Ti4Co2LiIn4 [P2/m]; SevenNet-l3i5 (machine-learned potential); B0: 82 GPa
Fe7Pt [P4/mmm, tetragonal]; EAM (force field); B0: 204 GPa
RbHg2GaTe4 [I222, orthorhombic]; PBEsol; B0: 16 GPa
Nb2Fe2In [P4/mbm, tetragonal]; MACE-MPA-0 (machine-learned potential); B0: 142 GPa
CsRbReO4 [I-4]; PBEsol; B0: 15 GPa
MoMn2Ga [Fm-3m, cubic]; MACE-MPA-0 (machine-learned potential); B0: 220 GPa
CdHg3Zn4Se8 [P3m1, trigonal]; SevenNet-0 (machine-learned potential); B0: 48 GPa
Fe5B2Ga [I4/mcm, tetragonal]; SevenNet-l3i5 (machine-learned potential); B0: 144 GPa
Rb2SiH6 [Fm-3m, cubic], with the lattice vectors of Cs2SiH6; PBEsol; B0: 10 GPa
FeCoNi4Zn2C2 [I4/mmm, tetragonal]; PBEsol; B0: 232 GPa
YAgO2 [P63/mmc, hexagonal]; PET-MAD-S 1.6 (machine-learned potential); B0: 113 GPa
Ti5Ru3Ga2 [P3m1]; PET-OMat-S (machine-learned potential); B0: 135 GPa
NbRu4Al3 [I41/amd]; PBEsol; B0: 233 GPa
MgTlAlTe4 [I-4, tetragonal]; PBEsol; B0: 27 GPa
LiRuNiGa [F-43m, cubic]; r2SCAN; B0: 160 GPa
CSe2 [P42/mnm, tetragonal]; r2SCAN+D3(BJ); B0: 5 GPa
Ga3Al5P7As [R3m, rhombohedral]; MACE-MPA-0 (machine-learned potential); B0: 89 GPa
CsRb3Gd4S8 [R-3m, rhombohedral]; MACE-MPA-0 (machine-learned potential); B0: 38 GPa
MgLi2SiS4 [I-42m, tetragonal]; r2SCAN; B0: 47 GPa
MoRu4Al3 [Cmmm, orthorhombic], Cmmm chemical order, 42% hetero-pairs; PET-MAD-S 1.6 (machine-learned potential); B0: 208 GPa
CoPt3Ni12 [P4/mmm]; EAM (force field); B0: 202 GPa
Zn3HgS3Se [Amm2, orthorhombic]; PET-OMat-S (machine-learned potential); B0: 60 GPa
B2 CoSi; r2SCAN (remark: doubtful: the cell is unstable against strain in DFT); B0: 219 GPa [experiment: CoSi (P213): bulk modulus 207 GPa]
SrCuPb [P63/mmc]; PBEsol; B0: 37 GPa
Al4GaAs5 [I-4]; PET-MAD-S 1.6 (machine-learned potential); B0: 67 GPa
Pd2Pb3 [P63/mmc, hexagonal]; PBEsol; B0: 83 GPa
MnNi5Al [P4/mmm]; r2SCAN (remark: not the ground state; doubtful); B0: 155 GPa
Co7RuNi2 [P3m1, trigonal]; SevenNet-l3i5 (machine-learned potential); B0: 201 GPa
NiCu7 [I4/mmm, tetragonal]; PBEsol; B0: 176 GPa
Co7Sn [Fm-3m, cubic]; PBEsol; B0: 205 GPa
IrAlO4 [Pmmn]; MACE-MPA-0 (machine-learned potential); B0: 194 GPa
Ca2Ag2MnNi7 [Pm]; MACE-MPA-0 (machine-learned potential); B0: 97 GPa